Computed values

crystal & symmetry & case & functional & remark & result & experiment \\
\hline
hexagonal-diamond germanium & - & (10-10)-oriented surface, H-terminated 3.5 Å slab & hybrid DFT (HSE06) & - & computed energy band gap 2.2 eV & - \\
3R-tungsten disulfide & R3m, no. 160 & isolated sheet, 1-layer slab & PBE+D3(BJ) & - & ionisation energy 5.7 eV & WS2 (R3m): ionisation energy 5.74 eV (film, 1 layer) \\
orthorhombic tantalum disilicide & Fddd, no. 70 & (001)-oriented surface, 10.8 Å thin film & DFT (PBE) & - & specific surface energy 2.2 J m⁻² & - \\
hexagonal KMg$_{4}$AsO$_{3}$ & P-6m2, no. 187 & - & DFT (PBE) & - & V/N 18 A^3/atom & - \\
ε-Ag$_{3}$Sn & - & - & DFT (r2SCAN) & - & density of states within about 0.2 eV of the Fermi energy 0.256 states/eV per atom & - \\
tetragonal cupric oxide & P4$_{2}$/mmc, no. 131 & $\mathrm{N_{O}}$ defect, dopant: N, 12.5% & AM05 & - & density of states within about 0.4 eV of the Fermi energy 0.498 states/eV per atom & - \\
Al6GaBP8 & F-43m & - & DFT (PBEsol) & - & electron band mass 0.56 m₀ & - \\
rhombohedral ordered Ga$_{0.5}$Al$_{0.5}$P$_{0.5}$Sb$_{0.5}$ & R3m, no. 160 & (11-20)-oriented surface, 6.2 Å thin film & DFT (PBE) & - & E$_{vac}$ − E$_{CBM}$ 4.8 eV & - \\
gamma-nickel & - & (111)-oriented surface, 4.0 Å thin film & DFT (r2SCAN) & - & total magnetic moment per atom 0.8 μ_B/atom & - \\
monoclinic ZrSnS$_{4}$ & P2/m, no. 10 & isolated sheet, 2L & r2SCAN+rVV10 & - & mean nearest-neighbour distance 2.556 Å; geometric thickness (center to center of the outermost atoms) 8.855 Å; average interlayer spacing 5.938 Å & - \\
In2GaP3 & P3m1 & (11-20) surface, 4.1 Å film & DFT (PBEsol) & - & E$_{vac}$ − E$_{CBM}$ 3.7 eV & - \\
hexagonal TaMoS$_{4}$ & P-6m2, no. 187 & $\mathrm{Mo_{S}}^{×}$ defect (next to 3 Mo), vs. pure elements, 24 atoms/cell & LAK & doubtful: it includes the strain energy of another functional's geometry & defect formation enthalpy ΔH$_{f}$ 3.9 eV & - \\